Computed values

| formula | symmetry | case | functional | remark | calculated electronic band gap [eV] | experimental value |
|---|---|---|---|---|---|---|
| Si5C3Ge2 | I-4m2, tetragonal | 3 GPa | GFN1-xTB (tight binding) | - | 0.19 | - |
| ordered Si0.5Ge0.5 | P-6m2, hexagonal | 1 GPa | SCAN | - | 0.28 | Si0.5Ge0.5 (alloy, amorphous): optical gap 1.43 eV (film, hydrogenated a-Si,Ge:H, about 50 at.% Ge, magnetron sputtered, Tauc plot) |
| WMoSe4 | P-6m2 | +2.4% biaxial strain in the (0001) plane, other dimensions held | PBE0@PBE | doubtful: the step to a band edge, which was taken from another method's bands, may not hold here | 1.87 | Mo0.5W0.5Se2 (monolayer, P63/mmc): optical gap 1.65 eV (monolayer, 12 K, photoluminescence) |
| NbWMo2Se8 | Pmm2, orthorhombic | (010) biaxial strain, ε = -0.8% | optB88-vdW | - | 0.00 | - |